{"compound": "ScO₂", "space_group": "P4₂/mnm", "method": "GGA-PBE", "volume [Å³ per atom]": 13.0}
{"compound": "CsLu5Se8", "space_group": "Immm", "method": "r²SCAN+rVV10", "net magnetic moment [μB per atom]": 0.00}
{"compound": "Cu(OCN)₂", "space_group": "C2/m", "method": "r²SCAN+rVV10", "calculated band gap [eV]": 0.95}
{"compound": "Li6Ge2O7", "space_group": "P-1", "method": "r²SCAN", "volume [Å³ per atom]": 8.7}
{"compound": "NbMoI₈", "space_group": "Cc", "method": "r²SCAN+rVV10", "formation energy [eV per atom]": -0.39}
{"compound": "CoB", "space_group": "P2₁3", "method": "r²SCAN", "remark": "the magnetic order is undecided", "largest atomic moment [μB]": 0.31, "magnetisation [T]": 0.19, "size of the spin polarisation at Fermi level [%]": 30, "lead of parallel spins over the best other order [meV per magnetic atom]": 3}
{"compound": "RbPtCrF₆", "space_group": "F4̄3m", "method": "r²SCAN+U", "net magnetic moment [μB per atom]": 0.56}
{"compound": "NaLi₂BiO₄", "space_group": "P2/c", "method": "r²SCAN", "net magnetic moment [μB per atom]": 0.00}
{"compound": "CeAu₄Bi", "space_group": "F4̄3m", "method": "GGA-PBEsol", "log10 of the Kondo temperature in K": -1.0, "share of the time for which Ce's 4f shell is empty, in the Kondo model [%]": 0.0, "mean strength of the 4f shell's mixing over the 3 eV below the Fermi level [meV]": 52}
{"compound": "CoNi₈In₅", "space_group": "Amm2", "method": "r²SCAN", "volume [Å³ per atom]": 14.6}
{"compound": "KNO", "space_group": "P1̄", "method": "DD-r²SCANH", "excess of the least direct gap over the band gap by DD-r2SCANH [eV]": 0.00}
{"compound": "Y₂MgGe₂", "space_group": "P4/mbm", "method": "GGA-PBE", "formation energy [eV per atom]": -0.80}
{"compound": "GdRuPO", "space_group": "P4/nmm", "method": "r²SCAN", "volume [Å³ per atom]": 15.9}
{"compound": "K₃Cu₂F₇", "space_group": "I4/mmm", "method": "r²SCAN", "density [g/cm³]": 3.68, "energy above competing phases [meV/atom]": 20, "cohesive energy [eV/atom]": 3.84, "states at Fermi level [per eV per atom]": 0.16}
{"compound": "CoO", "space_group": "C2/m", "method": "r²SCAN+U+rVV10", "density [g/cm³]": 5.54, "experimental value": "CoO (phase not stated): density 6.45 g/cm³ (cubic)"}
{"compound": "CdIn2O4", "space_group": "P4122", "system": "no spin", "method": "r²SCAN", "volume [Å³ per atom]": 13.8, "experimental value": "CdIn2O4 (Fd-3m): volume 13.75 Å³/atom (diffraction)"}